Gd5Cu2In3 (Cmcm) | PBE+U | maximum local spin moment 7.090 Bohr magnetons
Rb4TiSe4 (P-43m), on the lattice of Cs4TiSe4 | DFT-LDA | calculated smallest valence-to-conduction band gap at the same k-point 2.162 eV
Hf2ZrTiO8 (I-4), +2.4% biaxial strain in the (100) plane | HSE06 hybrid DFT | calculated Eg 5.09 eV
Al₂ScInN₄ (Cm) | DFT (PBEsol) | mean distance d_avg of the 4 nearest atoms from the Sc site 2.056 Å
V₃S₄Se₂ (P3̄m1), +1% axial strain in the [112̄0] direction | DFT-LDA (remark: doubtful) | near-Fermi-level density of states (DOS, window half-width ≈ 0.2 eV) 0.776 states/eV per atom
ilmenite sodium metaniobate | MACE-MPA-0 (machine-learned potential) | mean atomic volume 13.5 A^3/atom; vs measured: volume 12.83 Å³/atom (diffraction)
MnRbSb (P4/nmm), +3% equibiaxial strain in (001) | DFT (PBEsol) | net magnetic moment μ 0.00 μB per atom
tetragonal lead(II) titanate | PET-OMat-S (machine-learned potential) (remark: doubtful: it relaxed to a cell whose proportions differ from the given one's by over 8%) | mean atomic volume 14.0 A^3/atom; vs measured: volume 12.66 Å³/atom (90 K, diffraction)
AlZnLuC₂ (P4̄m2) | DFT (PBE) | calculated Eg 0.62 eV
Hf₂Te₃S₃, 2D sheet, ε_biax = +2% in plane | r2SCAN meta-GGA (remark: doubtful) | VBM depth below vacuum 4.76 eV
Bi₅Sb₃S₁₂ (Pm) | r2SCAN meta-GGA | d_avg (S site to first-shell neighbours) 2.773 Å
Pt₇Co₂Fe₃ (P4̄m2) | EAM (force field) | lowest zone-centre optic mode frequency (negative when imaginary) 63.01 cm-1